When tetragonal PtBe$_{2}$ intermetallic (space group P4/nmm, no. 129) is calculated with DFT-r2SCAN, the calculated energy band gap is 0.0 eV.
We ran r²SCAN+U on monoclinic nickel oxide Ni$_{3}$O$_{4}$ (space group C2/m, no. 12) and found that its maximum local moment m$_{max}$ is 1.39 μ_B, its volume magnetization μ$_{0M}$ is 0.68 T, its absolute spin polarisation at the Fermi level is 100 % and its energetic preference for ferromagnetism over the lowest-lying alternative ordering is 23 meV per magnetic atom.
We ran DFT-r2SCAN on cubic zinc chloride ZnCl$_{2}$ (space group Fd-3m, no. 227) and found that its atomic volume is 21 Å³/atom. As measured, ZnCl2 (P21/c) has a volume of 25.10 Å³/atom (diffraction).
When tetragonal thulium platinum boride TmPt$_{3}$B (space group P4mm, no. 99) is calculated with DFT-PBE, the density ρ is 16.04 g/cm^3, the energy relative to the most stable decomposition products is -54 meV/atom and the density of states at the Fermi level is 0.17 per eV per atom.